DFT results

1. rhombohedral InTaO3 (space group R-3): HSE06 calculated energy band gap 2.30 eV
2. tetragonal Tl2CdSnSe4 (space group I-42m): DD-RSH-CAM with spin-orbit coupling calculated energy band gap 1.01 eV [expt.: band gap 1.32 eV (300 K, optical absorption)]
3. rhombohedral Na3AlF6 (space group R-3): HSE06 calculated energy band gap 9.16 eV
4. rhombohedral AgNO3 (space group R3c): G0W0 with spin-orbit coupling calculated energy band gap 4.34 eV
5. orthorhombic Ca2Sn (space group Pnma): r2SCAN calculated energy band gap 0.31 eV [expt.: band gap 0.9 eV (298 K, from conductivity slope or optical absorption edge, not stated which)]
6. CsLuO2 (space group C2/c): r2SCAN calculated energy band gap 2.83 eV
7. Cs4HgS2 (space group P3m1): HSE06 calculated energy band gap 2.15 eV
8. rhombohedral MgInBr3 (space group R-3): HSE06 calculated energy band gap 3.44 eV
9. monoclinic LiI3 (space group C2): HSE06 calculated energy band gap 1.70 eV
10. trigonal Hg3HfTe2F6 (space group P-3m1): HSE06 calculated energy band gap 3.31 eV
11. tetragonal AgAlSiTe4 (space group I-4): r2SCAN calculated energy band gap 1.68 eV
12. TlSmO2 (space group R-3m): r2SCAN (remark: 4f levels left out) calculated energy band gap 2.03 eV
13. hexagonal ordered K0.5Li0.5O (space group P63/mmc): HSE06 calculated energy band gap 3.51 eV
14. monoclinic K2AgIn3Se6 (space group C2/c): r2SCAN+rVV10 calculated energy band gap 1.58 eV
15. monoclinic Cu6W5S10Br6 (space group Cm): HSE06 calculated energy band gap 2.20 eV
16. BaHI (space group P4/nmm): HSE06+D3 calculated energy band gap 3.43 eV